Computed values

Q: What does PBEsol+U, on the crystal relaxed again in that, with a U of 3.32 eV on Co give for cubic Co3O4 (remark: the highest of several)?
A: The zone-centre longitudinal optic mode frequency is 699 cm⁻¹.

Task: estimate the RPBE result for Mn2SiO4 (Pnma).
Answer: G_iso 28.8 GPa, isotropic modulus of elasticity E 72.2 GPa, ν (polycrystalline) 0.252, elastic stiffness c11 115 GPa, elastic stiffness c12 54.5 GPa and elastic stiffness c13 5.1 GPa
Experimentally, it has a shear modulus of 53.1 GPa (single crystal, 295 K, Brillouin spectroscopy) and a Poisson's ratio of 0.314 (olivine, single crystal, 298 K, Hill average of single-crystal constants, resonance).

Task: estimate the HSEsol result for Heusler Ru2TiSn.
Answer: average volume per atom 14.7 Å³ per atom

Q: What does B3LYP give for Ba5Ta4O15 (P-3m1)?
A: The calculated minimum vertical gap between the valence and conduction bands is 4.99 eV.

Task: estimate the revPBE result for orthorhombic BaBr2 (Pnma, #62).
Answer: cell parameter a 8.493 Å, b 5.226 Å and unit-cell edge length c 10.324 Å
When it is measured, a = 8.276, b = 4.956, c = 9.919 Å (quoted from Brackett et al., on the paper's own axes).

Q: What does HSE06+D3 give for Ba3Bi2TeO9 (P-3c1, #165)?
A: The average volume per atom is 15.9 Å³ per atom.
In experiments on Ba3Bi2TeO9 (P-3c1), the volume is 16.41 Å³/atom (diffraction).

Q: What does optB88-vdW give for RbPSe6 (Pca21, #29)?
A: The cell parameter a is 11.977 Å, the b is 6.828 Å and the unit-cell edge length c is 11.345 Å.
When it is measured, a = 11.776, b = 6.858, c = 11.46 Å (293 K, diffraction, on the paper's own axes).

Task: estimate the revTPSS result for LaTi2Al20 (Fd-3m, #227).
Answer: magnetic moment per atom 0.00 μB/atom

Q: What does DFT-r2SCAN give for rock-salt RbF (Fm-3m)?
A: The low-frequency dielectric constant is 6.1.
When it is measured, the static permittivity is 6.5 (NaCl structure, 300 K).

Q: What does r²SCAN+rVV10 give for cubic SrTiO3 (Pm-3m)?
A: The formation energy per atom is -3.53 eV/atom.
When it is measured, the formation enthalpy is -1670.7 kJ/mol, or -3.4631 eV/atom (cubic, 298 K).

Task: estimate the BLYP result for perovskite KCuF3 (I4/mcm, #140).
Answer: cell parameter a 6.087 Å and unit-cell edge length c 7.968 Å
Experimentally, it has a = 4.141 Å (tetragonal polytype, I4/mcm, perovskite subcell).

Q: What does r²SCAN+rVV10 give for 1T-ZrS2?
A: The formation energy per atom is -1.80 eV/atom.
Experiment gives ZrS2 (P-3m1) a formation enthalpy of -135.3 kcal/mol (298 K).